Simulation summary

* orthorhombic perovskite lanthanum vanadite: DFT-r2SCAN rigidity modulus 73 GPa, tensile modulus 194 GPa
* CdPb$_{4}$Te$_{5}$ [I4/m, no. 87]: r2SCAN+rVV10 rigidity modulus 23 GPa, tensile modulus 60 GPa
* BeSiN2 [Pca21]: DFT-r2SCAN rigidity modulus 189 GPa, tensile modulus 447 GPa
* ZnLiNaTe$_{2}$ [P3m1, no. 156]: DFT-r2SCAN rigidity modulus 15 GPa, tensile modulus 39 GPa
* SnPbPt$_{6}$ [Fm$\bar{3}$m, no. 225]: DFT-r2SCAN rigidity modulus 55 GPa, tensile modulus 151 GPa
* Al$_{4}$NiLu [Cmcm, no. 63]: DFT-r2SCAN rigidity modulus 67 GPa, tensile modulus 166 GPa
* tetragonal pentamolybdenum trisilicide: DFT-r2SCAN rigidity modulus 131 GPa, tensile modulus 337 GPa [experimental value: shear modulus 126 GPa (single crystal, average of single-crystal elastic constants), Young's modulus 323 GPa (single crystal, average of single-crystal elastic constants)]
* HfSc$_{2}$CO$_{2}$ [P6$_{3}$/mmc, no. 194]: DFT (LDA) rigidity modulus 148 GPa, tensile modulus 361 GPa
* ZrAgRbTe$_{2}$S [P2$_{1}$/m, no. 11]: DFT-r2SCAN rigidity modulus 18 GPa, tensile modulus 45 GPa
* Ir$_{2}$LiTe$_{4}$ [R$\bar{3}$m, no. 166]: r2SCAN+rVV10 rigidity modulus 21 GPa, tensile modulus 56 GPa
* NiMgGd$_{2}$O$_{6}$ [P2$_{1}$/c, no. 14]: DFT-r2SCAN rigidity modulus 93 GPa, tensile modulus 237 GPa
* Ta$_{4}$Pt$_{2}$N$_{3}$ [P6$_{3}$/mmc, no. 194]: DFT-PBEsol rigidity modulus 145 GPa, tensile modulus 375 GPa
* HZO (HfZrO$_{4}$) [P$\bar{4}$m2, no. 115]: DFT-r2SCAN rigidity modulus 63 GPa, tensile modulus 171 GPa
* Mo5ReAsTe7 [P-1]: DFT-r2SCAN rigidity modulus 19 GPa, tensile modulus 48 GPa
* CsY30N30 [C2/m]: r2SCAN+rVV10 rigidity modulus 109 GPa, tensile modulus 264 GPa
* Hf$_{2}$GeAs$_{3}$ [P$\bar{4}$m2, no. 115]: DFT-r2SCAN rigidity modulus 54 GPa, tensile modulus 141 GPa